- Ga3AlN2P2(010) slab (space group #8), 7.0-Å-thick slab: DFT-PBEsol calculated band gap 1.65 eV
- NbWO4 (space group Cmmm), (100) surface, 14.1 Å film: DFT (r2SCAN) calculated band gap 0.00 eV
- B2 TaW(110) slab, 4.6-Å-thick slab: DFT (LDA) calculated band gap 0.00 eV
- Mg3Zn3Te2Se4 (space group #8): revTPSS calculated band gap 1.76 eV
- KMgBi (space group P4/nmm), (100) surface, 7.3 Å film: HSE06@PBE calculated band gap 0.83 eV [experiment: bulk KMgBi (P4/nmm): band gap 0.02 eV (single crystal, 5.2 K, scanning tunnelling spectroscopy)]
- TiPtSi2 (space group #31): optB88-vdW calculated band gap 0.00 eV
- α-cristobalite SiO2(001) slab, 8.6-Å-thick slab: DFT (LDA) calculated band gap 3.61 eV [experiment: bulk SiO2 (quartz, P3121): band gap 9.0 eV (approximate)]
- PbSn4Se5(110) slab (space group #139), 9.0-Å-thick slab: DFT-PBEsol calculated band gap 0.17 eV